{"compound": "ZnSe (zinc selenide)", "space_group": "P3̄m1", "lab value": "ZnSe (F-43m): bulk modulus 64.9 GPa (polycrystal, ultrasonic pulse-echo overlap)", "method": "r2SCAN+rVV10", "bulk modulus K [GPa]": 18}
{"compound": "La₃O", "space_group": "I4/mmm", "system": "NM calculation", "method": "DFT-r2SCAN", "density [g/cm³]": 6.57, "cohesive energy (E_coh) [eV per atom]": 5.13, "electronic density of states at the Fermi level N(EF) [per eV per atom]": 1.199}
{"compound": "Ac₃AgSiSe₇", "space_group": "P6₃", "system": "start: r²SCAN", "method": "G₀W₀@r2SCAN", "minimum direct band gap Eg (G0W0 on r2SCAN) [eV]": 3.14, "lowest direct bandgap relative to the fundamental bandgap (one-shot GW from r2SCAN) [eV]": 0.15}
{"compound": "BiCu₂O₃", "space_group": "P2₁/m", "method": "r2SCAN+U+rVV10", "bulk modulus K [GPa]": 65}
{"compound": "CaLaAlGeO6", "space_group": "R3", "system": "(02-21) surface", "method": "DFT-r2SCAN", "surface energy σ [J/m2]": 1.37}
{"compound": "GdHf16V(CN2)9N18", "space_group": "Cm", "method": "DFT-r2SCAN", "V/N [Å³ per atom]": 12.4}
{"compound": "orthorhombic yttrium orthoaluminate", "method": "G₀W₀@r2SCAN", "calculated electronic energy gap Eg in the G0W0 approximation [eV]": 8.37}
{"compound": "SrMnO₄ (strontium manganate(VI))", "space_group": "P2₁/c", "method": "r2SCAN+U", "calculated bandgap [eV]": 0.25}
{"compound": "TlY₂BiO₇", "space_group": "P2₁/c", "method": "DFT-r2SCAN", "calculated bandgap [eV]": 1.28}
{"compound": "(010)-oriented NiRh₂Bi₆ surface", "space_group": "P2₁/c", "system": "NM calculation", "method": "DFT-r2SCAN", "surface energy σ [J/m2]": 0.71}
{"compound": "KCa₂₃Zr₃TaO₃₂", "space_group": "Amm2", "method": "r2SCAN0", "V/N [Å³ per atom]": 14.4}
{"compound": "(0001)-oriented Mg₆CdBi surface", "space_group": "P6̄m2", "method": "RPBE", "remark": "on (0001), nearest to Bi and Mg", "dissociative adsorption barrier of gas-phase H₂O (RPBE) [eV]": 0.36, "dissociation barrier of adsorbed H₂O (RPBE) [eV]": 0.61, "transition-state energy ETS for dissociative adsorption of H₂O with the RPBE functional [eV]": 0.36, "RPBE dissociative adsorption energy of H₂O (adjacent fragments) [eV]": -0.55}
{"compound": "MgO (magnesium oxide)", "space_group": "Fm3̄m", "system": "(100) surface", "method": "the study of adsorption in HSE06 (starting from r2SCAN's structures)", "ΔE_ads(H₂O) at the HSE06 level [eV]": -0.45}
{"compound": "FeB3", "space_group": "P63/mmc", "method": "DFT-r2SCAN", "density [g/cm³]": 4.85, "energy above the convex hull of competing phases [meV atom⁻¹]": 54, "cohesive energy (E_coh) [eV per atom]": 5.89, "electronic density of states at the Fermi level N(EF) [per eV per atom]": 0.43}
{"compound": "Zr₄N₅", "space_group": "I4/m", "method": "DFT-r2SCAN", "Wulff-averaged surface energy [J/m2]": 1.29, "relative area of the most exposed facet family in the Wulff construction [%]": 56, "flatness of the Wulff construction": 1, "degree of elongation of the equilibrium particle shape": 1.02, "Wulff shape sphericity Ψ": 0.86, "formation energy at a particle size of 5 nm [eV per atom]": -1.645}
{"compound": "natisite-type Na₂TiGeO₅", "method": "DFT-HSE06", "magnetic moment per atom [μ_B/atom]": 0.00}
{"compound": "TlUVO₆", "space_group": "P2₁/c", "method": "DFT-r2SCAN", "V/N [Å³ per atom]": 16.3}
{"compound": "C (carbon)", "space_group": "Immm", "lab value": "C (diamond, Fd-3m): band gap 5.4 eV (300 K)", "method": "HSE06+D3", "calculated bandgap [eV]": 1.40}
{"compound": "Li₂TlCa₄InO₈", "space_group": "I4mm", "system": "gap: HSE06, wavelength: 589, thickness: 500", "method": "r2SCAN+rVV10 with independent particles and HSE06's gap, where absorption reaches 1 per μm", "remark": "by direct transitions alone, 0.53 eV above the indirect gap", "photon energy at which the absorption coefficient reaches 1 μm⁻¹ [eV]": 1.57}
{"compound": "NiHfO3", "space_group": "R3c", "method": "DFT-PBEsol", "density [g/cm³]": 8.66, "energy above the convex hull of competing phases [meV atom⁻¹]": 167}
{"compound": "MgAl4GeN6", "space_group": "P21", "method": "DFT-r2SCAN", "V/N [Å³ per atom]": 10.8}
{"compound": "Sr₃Zn₂As₂S₂", "space_group": "C2/c", "method": "r2SCAN+rVV10", "formation energy from the elements [eV per atom]": -1.42}
{"compound": "Ce₇Cu₂O₁₆", "space_group": "Fddd", "method": "r2SCAN+U", "V/N [Å³ per atom]": 13.1}
{"compound": "TaW₁₀Mo₃As", "space_group": "P4mm", "method": "DFT-r2SCAN", "magnetic moment per atom [μ_B/atom]": 0.00}